Computed values

When B2 NiAl (Pm-3m) (-1% uniaxial strain along [110]) is calculated with PBEsol, the volume is 12 Å³/atom. Measurements on unstrained NiAl (Pm-3m) find a volume of 11.96 Å³/atom (diffraction).

We ran HSE06 on Cs3AgMoWO8 (P3m1) and found that its calculated band gap is 5.5 eV.

When BiSbSe2Te (P21/m) (pressurized to 3 GPa) is calculated with PBEsol+D3(BJ), the calculated smallest direct gap is 0.223 eV. Measurements on BiSbSe2Te (tetradymite solid solution, R-3m) at ambient pressure find a band gap of 0.3 eV (77 K, scanning tunneling spectroscopy).

When Zr2NbTaN4 (Pmm2) is calculated with PBEsol, the lowest optical phonon at the zone centre (negative if imaginary) is 127.1 cm⁻¹, the electron-phonon coupling constant λ is 0.551 and the electrons' mean free path at 300 K is 4.948 nm.